Task: estimate the r²SCAN+rVV10 result for triclinic C17H14O5S [P-1].
Answer: 2p-projected electron count per C site in the occupied bands 2.8, VBM-referenced center of mass of the occupied C 2p partial DOS -4.66 eV, 1s-projected electron count per H site in the occupied bands 0.7, VBM-referenced center of mass of the occupied H 1s partial DOS -5.23 eV, 2p-projected electron count per O site in the occupied bands 4.6 and VBM-referenced center of mass of the occupied O 2p partial DOS -4.10 eV

Task: estimate the r²SCAN + SOC result for triclinic Zr2ON2 [P1].
Answer: spin-splitting energy ΔE (VB) 7 meV and conduction-electron spin splitting 0.00 meV

Q: What does r²SCAN+rVV10 give for monoclinic LiAuBr4 [P21/c]?
A: The formation enthalpy is -0.72 eV/atom.

Task: estimate the r2SCAN result for monoclinic TiV2Pd8 [C2/m].
Answer: worst-axis ρ_0λ 28.2 ×10⁻¹⁶ Ω m²

Task: estimate the r2SCAN result for hexagonal KSn2 [P63/mmc].
Answer: unscreened Drude ħω_p 5.09 eV, minimum Drude plasma frequency over polarization directions 4.76 eV, lowest plasmon energy 11.62 eV, plasmonic FOM (−Re ε/Im ε) at 633 nm 0.82, absorptance averaged over the solar spectrum in the opaque limit 29 % and light transmittance τ_v of a 10 nm layer 30 %

Task: estimate the r2SCAN result for tetragonal Ba2Ag2ZnO2Se2 [I4/mmm].
Answer: density of states effective mass for electrons 0.17 mₑ, electron effective density of states (Nc) at room temperature 1.7e+18 cm^-3, energy separation to the next conduction band 2.03 eV, m_h 0.80 mₑ, m_dh* 1.8 mₑ and effective density of states in the valence band at room temperature 5.8e+19 cm^-3

Task: estimate the r²SCAN+rVV10 result for orthorhombic Na2InSnCl5 [Cmc21].
Answer: formation enthalpy -1.50 eV/atom

Task: estimate the r2SCAN result for rhombohedral CsCuH2 [R-3m].
Answer: electron mass m* in the basal (ab) plane 1.1 mₑ and m_e*[001] 0.60 mₑ

Q: What does r2SCAN give for Ca2Rh3As2 [C2/m]?
A: The N(E_F) is 0.59 per eV per atom.

Q: What does HSE06 give for monoclinic Na2CrSiO4(CO3) [P21/m]?
A: The calculated direct band gap is 2.52 eV.

Task: estimate the r2SCAN result for cubic Ti3In [Pm-3m].
Answer: reflectance at 450 nm 50 %, reflectance at 550 nm 55 %, reflectance at 633 nm 63 % and reflectance at 650 nm 63 %

Q: What does r²SCAN+rVV10 give for cubic Fr2RbYCl6 [Fm-3m]?
A: The formation enthalpy is -2.50 eV/atom.

Q: What does r2SCAN give for triclinic Fe2RhIr6 [P-1]?
A: The N(E_F) is 0.91 per eV per atom.

Task: estimate the r2SCAN result for cubic Er3InN [Pm-3m].
Answer: 2p-projected electron count per N site in the occupied bands 4.1 and N 2p-band center vs. E_F (occupied states) -4.23 eV

Task: estimate the r2SCAN result for hexagonal ZrRhIn [P-62m].
Answer: principal component of the electric field gradient at the zirconium site -2.44 ×10²¹ V/m², EFG asymmetry parameter η at the Zr site 0.86, abs(C_Q) for Zr 10.4 MHz, highest nuclear quadrupole resonance frequency of zirconium 2.81 MHz, principal component of the electric field gradient at the indium site 8.28 ×10²¹ V/m² and EFG asymmetry parameter η at the In site 0.19

Q: What does r²SCAN+rVV10 give for monoclinic SbBO3 [C2/c]?
A: The E_hull is 89 meV/atom, the atomisation energy per atom is 5.47 eV/atom, the crystallographic density D_x is 4.40 g cm⁻³ and the formation enthalpy with spin-orbit coupling is -1.934 eV/atom.

Q: What does r2SCAN give for tetragonal Nb7Ru [I4/mmm]?
A: The interband ε_2 at 0.5 eV is 98, the interband ε_2 at 0.75 eV is 72, the interband ε_2 at 1 eV is 49, the interband ε_2 at 1.25 eV is 38, the interband ε_2 at 1.5 eV is 32 and the interband ε_2 at 2 eV is 29.

Q: What does r2SCAN give for Ti2MnAg [P4/mmm]?
A: The average interband ε₂ between 800 and 2500 nm is 36.

Q: What does r²SCAN+rVV10 shifted to the HSE06 gap give for triclinic C22H36CdN6O10S4 [P-1]?
A: The refractive index n at 27° from [100] (λ = 589 nm) is 1.71, the principal refractive index at 589 nm (47° from b) is 1.79 and the refractive index at 589 nm at 41° to the c axis is 1.98.

Task: estimate the r²SCAN+U+rVV10 result for monoclinic MnNpBr5 [C2/c].
Answer: magnitude of the spin contribution to the manganese magnetic moment in the presence of SOC 4.44 Bohr magnetons, magnitude of the spin contribution to the neptunium magnetic moment in the presence of SOC 3.65 Bohr magnetons and total spin magnetic moment with spin-orbit coupling 8.88 μB per formula unit

Task: estimate the GW (G0W0 from r²SCAN) result for orthorhombic Zn3WN4 [Pmn21].
Answer: calculated direct band gap 4.02 eV, Z factor at the valence band edge 0.77, Z factor at the conduction band edge 0.81, calculated fundamental gap including spin–orbit effects 3.77 eV and calculated E_g^dir (with SOC) 4.02 eV
In experiments on Zn3WN4 (Pmn21), the band gap is 4.0 eV (powder, diffuse reflectance).

Q: What does r²SCAN+rVV10 give for monoclinic TiNbTe4 [C2/m]?
A: The interband ε_2 at 0.5 eV is 33, the interband ε_2 at 0.75 eV is 22, the interband ε_2 at 1 eV is 18, the interband ε_2 at 1.25 eV is 13, the interband ε_2 at 1.5 eV is 11 and the interband ε_2 at 2 eV is 6.8.

Q: What does r²SCAN+rVV10 give for K6Br2Cl3F [C2/m]?
A: The mean Bader effective charge Q_B of K is 0.85 e, the mean Bader effective charge Q_B of Br is -0.82 e, the mean Bader effective charge Q_B of Cl is -0.85 e and the mean Bader effective charge Q_B of F is -0.90 e.

Q: What does r²SCAN+U give for tetragonal FeV2O4 [I41/a]?
A: The V–O nearest-neighbor distance is 2.00 Å and the Fe–O nearest-neighbor distance is 2.01 Å.